Simulation summary

crystal	symmetry	system	lab value	theory	remark	result
orthorhombic PbRhSc	#62	-	-	r2SCAN	-	ΔH<sub>f</sub> -0.60 eV atom⁻¹
In<sub>2</sub>Te<sub>5</sub>(II)	-	-	volume = 35.19 Å³/atom (diffraction)	rVV10	-	V/N 35.9 Å3/atom
triclinic HfO<sub>2</sub>TiZr<sub>2</sub>	#1	-	-	HSE06	-	V/N 14.8 Å3/atom
monoclinic S<sub>10</sub>SnTi<sub>4</sub>	#12	+2.4% biaxial strain in the (001) plane	-	HSE06+D3	-	longest Ti–X distance (X = first-shell neighbor) 2.513 Å; strain perpendicular to the (001) plane -1.456 %
AuAlO2	R3m	-	-	vdW-DF2	-	density of states within about 0.2 eV of the Fermi energy 0.863 states/eV per atom; mean Fermi speed 1.139 10⁵ m/s
orthorhombic Co<sub>6</sub>NiTi<sub>5</sub>	#71	+0.75% shear strain between [010] and [100]	-	r2SCAN	-	density of states within about 0.4 eV of the Fermi energy 0.739 states/eV per atom; strain-induced change in total energy 0.157 meV/atom; shear stress σ<sub>s</sub> 0.550 GPa
rhombohedral Ga<sub>3</sub>In<sub>4</sub>P<sub>6</sub>Sb	#160	-	-	r²SCAN+rVV10	doubtful: the gap is so narrow that the bands may be crossed or inverted	calculated energy band gap 0.04 eV
monoclinic CoI<sub>3</sub>In	#12	-	-	r²SCAN+rVV10	-	mass density 4.900 g cm⁻³; ⟨d<sub>NN</sub>⟩ 2.712 Å; cell length a 13.01 Å; unit-cell parameter b 10.36 Å; lattice parameter c 5.579 Å; lattice angle β of the conventional cell 90.94 °
monoclinic Bi<sub>3</sub>LaMo<sub>4</sub>N<sub>12</sub>	#5	-	-	B3PW91	-	calculated energy band gap 2.23 eV
Ti2PtNiSi2	R3m	-	-	SCAN+rVV10	-	directional harmonic mean hole mass ⟨1/m<sub>h</sub>*⟩⁻¹ 1.152 mₑ
orthorhombic IrNb<sub>2</sub>O<sub>8</sub>W	#44	-	-	PBEsol	-	ΔH<sub>f</sub> -2.08 eV atom⁻¹
ScAl6GaN8	P3m1	+2.4% uniaxial strain along [0001]	-	PBEsol	-	strong optical absorption onset E<sub>onset</sub> at 10 μm⁻¹ 3.756 eV; optical reflectance for 589 nm light 17.20 %; real refractive index (589 nm) 2.417; absorption index k at 589 nm 0.000; real refractive index (193 nm) 2.786; absorption index k at 193 nm 1.341
trigonal AlAs<sub>2</sub>In<sub>2</sub>Sb	#164	-	-	PET-OMat-S (machine-learned potential)	-	wavenumber of the lowest-lying optical phonon at the Brillouin zone centre (negative if imaginary) 55.79 cm⁻¹
TlInF6	R-3	-	-	TASK	-	calculated min. direct gap 4.407 eV
monoclinic HgPb<sub>5</sub>Se<sub>6</sub>	#12	-0.75% biaxial strain in the (001) plane	-	vdW-DF	-	calculated energy band gap 0.51 eV
hexagonal AuO<sub>2</sub>Y	#194	+0.5% biaxial strain in the (0001) plane	-	PBEsol	-	cell length a 3.551 Å; lattice parameter c 11.92 Å; mass density 8.110 g cm⁻³; ⟨d<sub>NN</sub>⟩ 2.071 Å; min. Au–1NN distance 2.005 Å; longest Au–X distance (X = first-shell neighbor) 2.005 Å
trigonal BaLuO<sub>8</sub>P<sub>2</sub>	#164	-	-	PBEsol+SOC	-	density of states within about 0.4 eV of the Fermi energy 0.780 states/eV per atom
rhombohedral CdPb<sub>3</sub>S<sub>3</sub>Se	#160	-	-	r2SCAN	-	cell length a 4.165 Å; lattice parameter c 40.91 Å; mass density 7.369 g cm⁻³; ⟨d<sub>NN</sub>⟩ 2.917 Å
tetragonal GaNi<sub>5</sub>P	#123	-	-	HSE06	-	ΔH<sub>f</sub> -0.48 eV atom⁻¹
CoGe2	C2/m	-	-	r2SCAN	-	Debye temperature (elastic) 396.6 K
rhombohedral AlCe<sub>2</sub>Rh<sub>3</sub>	#166	-	-	r2SCAN	-	density of states within about 0.2 eV of the Fermi energy 1.277 states/eV per atom; Poisson's ratio from the Hill-averaged bulk and shear moduli 0.365
BaCaMnCoO5	I4/mmm	+2% uniaxial strain along [001]	-	PBEsol	doubtful	V/N 11.9 Å3/atom
orthorhombic B<sub>4</sub>FeNi<sub>7</sub>	#35	+3% shear strain between [001] and [010]	-	AM05	-	magnetic moment per atom 0.15 μB per atom
tetragonal Br<sub>2</sub>Cl<sub>2</sub>CrRb<sub>2</sub>	#139	-	-	SevenNet-l3i5 (machine-learned potential)	-	K<sub>0</sub> 15 GPa